Calculations on HgAl2S4 (Fd-3m) with LDA (remark: without LO-TO splitting) yield a top optical phonon of 455 cm⁻¹.
Calculations on ordered Sr0.5Ca0.5O (R-3m) with GGA-PBE (remark: without LO-TO splitting) yield a top optical phonon of 436 cm⁻¹.
With MACE-MPA-0 (machine-learned potential), we obtain for BaPbZr2O6 (Pmm2) (remark: without LO-TO splitting) a top optical phonon of 690 cm⁻¹.
Calculations on NiAl2 (P-3m1) with EAM (force field) (remark: without LO-TO splitting) yield a top optical phonon of 328 cm⁻¹.
Calculations on NaAu2Ni2P4 (P-3m1) with PET-OMat-S (machine-learned potential) (remark: without LO-TO splitting) yield a top optical phonon of 474 cm⁻¹.
With GGA-PBE, we obtain for wurtzite GaAs (P63mc) (+3% biaxial strain in the (0001) plane, other dimensions held) (remark: without LO-TO splitting) a top optical phonon of 232 cm⁻¹. Measurements on GaAs (P63mc) find a highest zone-centre phonon of 267 cm⁻¹ (nanostructure, Raman scattering at room temperature).
With GGA-PBE, we obtain for SbPbS2 (P63/mmc) (remark: without LO-TO splitting) a top optical phonon of 289 cm⁻¹.
Calculations on Sc2InN3 (I4/mmm) with GGA-PBEsol (remark: without LO-TO splitting) yield a top optical phonon of 571 cm⁻¹.
Calculations on PdTe2 (P-3m1) (at 6 GPa) with MACE-MPA-0 (machine-learned potential) (remark: without LO-TO splitting) yield a top optical phonon of 172 cm⁻¹.
Calculations on CuPt-ordered InP0.5As0.5 (under uniaxial strain of +1% in the [0001] direction) with r²SCAN (remark: without LO-TO splitting) yield a top optical phonon of 300 cm⁻¹.
With LDA, we obtain for an atomically thin sheet of ZrTe2 (zirconium(IV) telluride) (remark: without LO-TO splitting) a top optical phonon of 220 cm⁻¹.
Calculations on ZrSi (zirconium monosilicide) (Cmmm) (at the lattice parameters of TiSi) with GGA-PBE (remark: without LO-TO splitting) yield a top optical phonon of 430 cm⁻¹.
With LDA+U, we obtain for ordered CdS0.5Te0.5 (P-4m2) (remark: without LO-TO splitting) a top optical phonon of 249 cm⁻¹.
Calculations on W2MoSi6 (C222) (+2.4% biaxial strain parallel to (100)) with GGA-PBE (remark: without LO-TO splitting) yield a top optical phonon of 392 cm⁻¹.
Calculations on BiRuAl2O6 (R3) with PET-OMat-S (machine-learned potential) (remark: without LO-TO splitting) yield a top optical phonon of 657 cm⁻¹.
Calculations on ordered W0.5Mo0.5O3 (P4cc) with PET-OMat-S (machine-learned potential) (remark: without LO-TO splitting) yield a top optical phonon of 977 cm⁻¹.
With MACE-MPA-0 (machine-learned potential), we obtain for InGa5N4As2 (Cm) (remark: without LO-TO splitting) a top optical phonon of 469 cm⁻¹.
With GGA-PBEsol, we obtain for CdHgZnS3 (P3m1) (remark: without LO-TO splitting) a top optical phonon of 323 cm⁻¹.
With PET-MAD-S 1.6 (machine-learned potential), we obtain for Te3MoO12 (P4/m) (remark: without LO-TO splitting) a top optical phonon of 954 cm⁻¹.
Calculations on Al2O3 (aluminum(III) oxide) (R3m) (-2% biaxial strain parallel to (0001)) with GGA-PBE (remark: without LO-TO splitting) yield a top optical phonon of 904 cm⁻¹. Experimentally, unstrained Al2O3 (corundum, R-3c) has a highest zone-centre phonon of 751 cm⁻¹ (ceramic, Raman backscattering).
With PET-OMat-S (machine-learned potential), we obtain for Ag5PdSn2 (Pm) (remark: without LO-TO splitting) a top optical phonon of 154 cm⁻¹.
Calculations on TaP (tantalum monophosphide) (I41md) with GGA-PBE (remark: without LO-TO splitting) yield a top optical phonon of 403 cm⁻¹. Experimentally, it has a highest zone-centre phonon of 410.9 cm⁻¹ (non-centrosymmetric body-centred tetragonal (NbAs type), single crystal, 300 K, polarized micro-Raman).
With SevenNet-0 (machine-learned potential), we obtain for CSi9 (I-4) (remark: without LO-TO splitting) a top optical phonon of 582 cm⁻¹.
With PET-MAD-S 1.6 (machine-learned potential), we obtain for zinc-blende indium mononitride ((111)-plane biaxial strain: +3%, cell clamped out of plane) (remark: without LO-TO splitting) a top optical phonon of 427 cm⁻¹. Experimentally, InN (F-43m) has a highest zone-centre phonon of 457 cm⁻¹ (film, Raman scattering).